First-principles data

Q: What does PBEsol give for Zr2Mo5CrN8 (zirconium molybdenum chromium nitride) (space group No. 10) (under 6 GPa pressure)?
A: The atomic volume is 9.9 Å³/atom.

Q: What does vdW-DF2 give for Mn2NiAg (space group P4/mmm)?
A: The magnetization M is 2.09 μ_B/atom.

Q: What does SCAN give for SnGe7 (space group Pmm2)?
A: The calculated band gap is 0.00 eV.
When SnGe7 (alloy, Fd-3m) is measured, the band gap is 0.44 eV (film, 295 K, micro-photoluminescence peak of the direct band-edge emission).

Task: estimate the HSE06 result for Ca2TiSnO6 (calcium titanium tin oxide) (space group No. 160) (same cell size and shape as Pb2TiSnO6).
Answer: calculated band gap 4.21 eV

Q: What does GFN1-xTB (tight binding) give for zinc-blende SiGe (+2% uniaxial deformation along [111], cell otherwise fixed)?
A: The CBM effective mass is 0.31 mₑ.

Q: What does PBE give for Mo2S3Se (space group No. 164) (remark: doubtful: it includes the strain energy of another functional's geometry)?
A: The ΔE relative to the P3m1 configuration is 0.789 meV per atom.

Task: estimate the PBEsol result for Cd2AsCl (space group No. 156).
Answer: lowest q = 0 optical phonon frequency ν_opt (minus sign if imaginary) 27.03 1/cm

Task: estimate the PET-OMAD-S (machine-learned potential) result for CaGaSnH (calcium gallium tin hydride) (space group No. 156).
Answer: atomic volume 19.5 Å³/atom
Experimentally, CaGaSnH (P3m1) has a volume of 20.68 Å³/atom (diffraction).

Task: estimate the PBEsol result for 3C-carborundum (space group No. 216) (uniaxial strain ∥ [110]: +0.75%).
Answer: calculated minimum vertical band gap 4.396 eV
In experiments on unstrained SiC (cubic, F-43m), the smallest direct gap is 6.0 eV (300 K).

Q: What does PBE give for InGa2As3 (indium gallium arsenide) (space group No. 20)?
A: The ΔE relative to the I-4m2 configuration is -4.555 meV per atom.

Task: estimate the PBE result for WMo3 (space group P4/mmm).
Answer: DOS near EF (about ±0.2 eV) 0.585 states/eV per atom, modulus of rigidity (Hill average) 129.2 GPa, E_VRH 335.3 GPa, elastic tensor component C11 441.7 GPa, elastic tensor component C12 214.4 GPa and elastic tensor component C13 170.6 GPa

Task: estimate the PBE result for TiTaCoAl3 intermetallic (space group No. 38).
Answer: DOS near EF (about ±0.2 eV) 0.722 states/eV per atom, degree of spin polarisation around EF -22.26 % and largest single-site spin moment (m_max) 0.707 μB

Task: estimate the WC result for NbMoN2 (niobium molybdenum nitride) (space group No. 164).
Answer: DOS near EF (about ±0.2 eV) 0.393 states/eV per atom and average vF 6.073 10⁵ m/s

Task: estimate the PBEsol result for Li4Ru3NiO8 (space group R-3m).
Answer: enthalpy of formation -1.34 eV/atom

Task: estimate the BLYP result for MgSnN2 (space group R3m) (on the lattice of MgGeN2) (remark: without LO-TO splitting).
Answer: top zone-centre optical mode 703 1/cm

Task: estimate the MACE-MPA-0 (machine-learned potential) result for hexagonal dicobalt germanide.
Answer: atomic volume 11.7 Å³/atom

Task: estimate the PET-OMat-S (machine-learned potential) result for GeBi2S2Te2 (space group Imm2) (remark: without LO-TO splitting).
Answer: top zone-centre optical mode 296 1/cm

Task: estimate the PBEsol result for ZrNbCSi (space group No. 160) (remark: doubtful: it includes the strain energy of another functional's geometry).
Answer: enthalpy of formation -0.63 eV/atom

Task: estimate the LDA (VWN) result for HFeO2 (space group P-1).
Answer: magnetization M 0.00 μ_B/atom

Q: What does PBEsol give for Na4CuTl3 intermetallic (space group No. 115)?
A: The atomic volume is 23.5 Å³/atom.

Q: What does PET-OMAD-S (machine-learned potential) give for Si5GeSb8 (space group No. 6)?
A: The atomic volume is 31.3 Å³/atom.

Task: estimate the LAK result for B2 PtAl.
Answer: DOS near EF (about ±0.2 eV) 0.309 states/eV per atom and average vF 10.75 10⁵ m/s

Q: What does BLYP give for MgZnIn4O8 (magnesium zinc indium oxide) (space group No. 216)?
A: The atomic volume is 13.9 Å³/atom.

Q: What does LDA give for VReS3Se (space group No. 156) (same cell size and shape as SnReS3Se)?
A: The magnetization M is 0.08 μ_B/atom.

Q: What does HSE06@PBE give for β-trisilicon tetranitride (initial structure: P63)?
A: The calculated minimum vertical band gap is 6.033 eV.
In experiments on Si3N4 (cubic spinel, Fd-3m), the band gap is 4.8 eV (powder, soft X-ray absorption and emission spectroscopy).

Q: What does PBE give for L12 NiPt3 (space group Pm-3m) (-3.6% biaxial strain in the (110) plane, other dimensions held)?
A: The mean nearest-neighbour (NN) spacing is 2.641 angstrom, the shortest Pt nearest-neighbour distance is 2.641 angstrom and the first-shell Pt bond distance (max.) is 2.740 angstrom.

Q: What does GFN1-xTB (tight binding) give for CuPt-ordered Ga2PAs?
A: The modulus of rigidity (Hill average) is 33.62 GPa, the E_VRH is 85.59 GPa, the elastic tensor component C11 is 113.8 GPa, the elastic tensor component C12 is 42.67 GPa, the elastic tensor component C13 is 33.53 GPa and the elastic tensor component C33 is 119.0 GPa.

Task: estimate the PET-OMat-S (machine-learned potential) result for Fe2BiAsO6 (space group R3).
Answer: atomic volume 13.5 Å³/atom

Task: estimate the PBE result for GaAlN2 (gallium aluminum nitride) (space group No. 156) (-0.5% equibiaxial strain in (0001)).
Answer: hole effective mass (harmonic mean over directions) 0.700 mₑ, strain energy Es 0.799 meV per atom and direction-averaged in-plane stress σip (positive for tension) -2.172 GPa

Q: What does PBEsol give for B2 ZrIr (remark: doubtful: the cell is unstable against strain in DFT)?
A: The elastic tensor component C11 is 170.7 GPa, the elastic tensor component C12 is 224.4 GPa and the elastic tensor component C44 is 62.37 GPa.

Task: estimate the PBEsol result for Ti2Ni2AlSb (titanium nickel aluminum antimonide) (space group No. 160) ((0001) biaxial strain, ε∥ = +1.6%, ε⊥ = 0).
Answer: strain energy Es 7.606 meV per atom and direction-averaged in-plane stress σip (positive for tension) 4.921 GPa

Q: What does HSE06 give for a two-dimensional crystal of germanium(II) selenide (uniaxial strain εyy = -2%, y in-plane and ⊥ shortest lattice vector)?
A: The calculated minimum vertical band gap is 1.166 eV.